At the HSE06@PBE level, beta-Si3N4 in P63/m (started as P63) shows a calculated energy gap of 5.71 eV. Experiment gives Si3N4 (amorphous) a band gap of 5.0 eV (298 K). According to PBEsol, GeSi4 in R3m (+1% uniaxial strain along [0001]) has a calculated energy gap of 0.38 eV. In experiments on Si0.8Ge0.2 (alloy, amorphous), the optical gap is 1.62 eV (film, hydrogenated (a-Si1-xGex:H), glow discharge). At the PBEsol level, CaO₆PbTi₂ in Pmm2 (lattice fixed to that of BaCaTi₂O₆) shows a calculated energy gap of 2.05 eV. At the PBE level, an isolated sheet of Bi₂GeSe₂Te₂ (uniaxial strain of +1% in the sheet plane, transverse to the shortest primitive vector) shows a calculated energy gap of 0.00 eV. At the PBEsol level, ordered GaP₀.₅As₀.₅ in Cm (-0.8% axial strain in the [001] direction) shows a calculated energy gap of 0.90 eV. As measured, unstrained GaP0.5As0.5 (alloy, F-43m) has a band gap of 2.0 eV (300 K). At the PBE level, ordered Si₀.₆₂₅Ge₀.₃₇₅ in P4̄3m ((110) plane strained biaxially by -3%) shows a calculated energy gap of 0.00 eV. According to PBE, Al4GeSiS10 in Pmn21 (+1.6% biaxial strain in the (001) plane, other dimensions held) has a calculated energy gap of 1.73 eV. According to RPBE, PtAl₂ (platinum dialuminide) in Fm3̄m (lattice fixed to that of PtIn₂) has a calculated energy gap of 0.00 eV. According to LDA, AlLa₂O₆Sc in C2/m has a calculated energy gap of 3.98 eV. At the B3LYP level, AgAuBa₂Bi₂ in P6̄m2 (ε = -3% along [0001], all other strain components zero) shows a calculated energy gap of 0.00 eV. According to r2SCAN, ordered PbGe₁.₅Si₃.₅ in Cm has a calculated energy gap of 0.00 eV. At the TPSS level, GaMgO₄Sc in R3m (+3% axial strain in the [0001] direction) shows a calculated energy gap of 3.09 eV. According to PBEsol, FeLiMg₁₄O₁₆ in P4/mmm (remark: doubtful: the gap is so narrow that the bands may be crossed or inverted) has a calculated energy gap of 0.08 eV. According to PBEsol, quartz-type germanium dioxide has a calculated energy gap of 3.37 eV. As measured, it has a band gap of 6.6 eV (hexagonal, quartz type). According to AM05, layered hexagonal aluminum nitride (P63/mmc before relaxation) has a calculated energy gap of 3.59 eV. As measured, AlN (2H, P63mc) has a band gap of 6.2 eV (300 K). According to PBE, Ge3SSe2 in Immm has a calculated energy gap of 0.00 eV. According to PBEsol, BaClGe₂Hf in Cc (+2.4% axial strain in the [100] direction) has a calculated energy gap of 0.00 eV. At the PBE level, ordered Ta₀.₅Nb₀.₅Co₃ in P6̄m2 (ε = +1.5% along [112̄0], all other strain components zero) shows a calculated energy gap of 0.00 eV. According to r2SCAN, CrLaO₆Te in P3̄1c (+1.5% axial strain in the [112̄0] direction) has a calculated energy gap of 2.52 eV. According to PBEsol, high-temperature hexagonal CsCuCl3 in P63/mmc (at 1 GPa) has a calculated energy gap of 0.00 eV. In the lab, CsCuCl3 (hexagonal, P6122) shows an optical gap of 2.2 eV (film, 298 K, direct, UV-Vis Tauc plot). According to LDA, Sc7InN8 in C2/m (+2.25% uniaxial strain along [010], other dimensions held) has a calculated energy gap of 0.36 eV. At the AM05 level, GaAl in Cm shows a calculated energy gap of 0.00 eV. At the RPBE level, AlGaNP in Pmm2 shows a calculated energy gap of 0.00 eV. According to PBE, Pb2HfSnTe6 in P-3m1 (at 3 GPa) has a calculated energy gap of 0.00 eV.